{"formula": "RuAsP", "sg": "P2/m, No. 10", "xc": "r2SCAN+rVV10", "static permittivity": 30}
{"formula": "wurtzite-stannite CdCu₂GeS₄", "xc": "r2SCAN+rVV10", "density [g/cm³]": 4.68, "energy above competing phases [meV/atom]": -4, "cohesive energy [eV/atom]": 3.76, "measured": "density 4.6 g/cm³ (orthorhombic, from X-ray cell)"}
{"formula": "ZnCoNaH₆", "sg": "P3m1, No. 156", "xc": "r2SCAN", "shear modulus [GPa]": 11.3, "Young's modulus [GPa]": 29.3}
{"formula": "ZnNi₂Ce", "sg": "Fm-3m, No. 225", "xc": "PBEsol", "net moment [μB per atom]": 0.0}
{"formula": "LiNiMn2O6", "sg": "R3", "xc": "r2SCAN+U", "energy of formation [eV per atom]": -1.7}
{"formula": "TaMg₂N₃", "sg": "Cmc2₁, No. 36", "xc": "r2SCAN", "static permittivity": 9}
{"formula": "Pb(OH)Br", "sg": "P63mc", "xc": "r2SCAN", "calculated least direct gap [eV]": 3.57}
{"formula": "MoO₃-II", "sg": "P2₁/m, No. 11", "xc": "r2SCAN+D4", "mean electron mass [electron masses]": 1.08}
{"formula": "cubic BAs", "xc": "r2SCAN", "remark": "without LO-TO splitting", "top optical phonon [cm⁻¹]": 698, "measured": "highest zone-centre phonon 698 cm⁻¹ (zinc blende, single crystal, 294 K, Raman spectroscopy)"}
{"formula": "Li2MgBiH", "sg": "Immm", "xc": "optB86b-vdW", "density [g/cm³]": 4.71, "energy above competing phases [meV/atom]": 138, "states at Fermi level [per eV per atom]": 0.20}
{"formula": "LaKF₄", "sg": "Cm, No. 8", "xc": "r2SCAN", "net moment [μB per atom]": 0.0}
{"formula": "WO2Cl2", "sg": "Fmm2", "xc": "r2SCAN", "electronic permittivity": 3.98}
{"formula": "VCuLi₂S₄", "sg": "P-42m, No. 111", "xc": "DD-r2SCANH with spin-orbit coupling", "calculated band gap [eV]": 3.2}
{"formula": "TaOF3", "sg": "Cmcm", "xc": "r2SCAN+rVV10", "density [g/cm³]": 5.34, "cohesive energy [eV/atom]": 6.13}
{"formula": "CeLi₂I₆", "sg": "P-31m, No. 162", "xc": "HSE06", "calculated band gap [eV]": 1.8}
{"formula": "Zn₃Y₂P₄", "sg": "P2₁/m, No. 11", "xc": "r2SCAN", "net moment [μB per atom]": 0.0}
{"formula": "LiNbOCl4", "sg": "C2", "xc": "r2SCAN+D4", "energy of formation [eV per atom]": -2.0}
{"formula": "AuS", "sg": "C2/m, No. 12", "xc": "HSE06", "calculated band gap [eV]": 0.0}
{"formula": "TaOI2", "sg": "C2/m", "xc": "r2SCAN+rVV10", "volume [Å³ per atom]": 27, "measured": "volume 26.61 Å³/atom (293 K, diffraction)"}
{"formula": "Bi₂RuZr₆", "sg": "P-62m, No. 189", "case": "element: Ru", "xc": "PBEsol, harmonic", "root-mean-square displacement of Ru along one axis at 298 K by PBEsol [Å]": 0.105}
{"formula": "elpasolite AlKCs₂F₆", "xc": "r2SCAN+rVV10", "volume [Å³ per atom]": 17}
{"formula": "Ag₂Li₄Te₃", "sg": "P-3m1, No. 164", "xc": "PBEsol", "calculated band gap [eV]": 0.3}
{"formula": "Cu₂CsS₂", "sg": "Pnnm, No. 58", "xc": "r2SCAN+rVV10", "volume [Å³ per atom]": 22}
{"formula": "KTa3O5F6", "sg": "P-62m", "xc": "HSE06", "calculated band gap [eV]": 5.6}